compound & symmetry & system & measured & theory & volume [Å³ per atom] \\
\hline
lead mercury telluride (PbHg$_{3}$Te$_{4}$) & I$\bar{4}$2m & - & - & PBE0 & 38.4 \\
UAsTe & I4/mmm & - & volume = 24.74 Å³/atom (diffraction) & SevenNet-l3i5 (machine-learned potential) & 24.9 \\
intermetallic CoPt$_{3}$Ni$_{4}$ & C2/m & - & - & EAM (force field) & 12.2 \\
LiLuS2 & R-3m & -4.5% biaxial strain in the (0001) plane & - & r²SCAN & 18.1 \\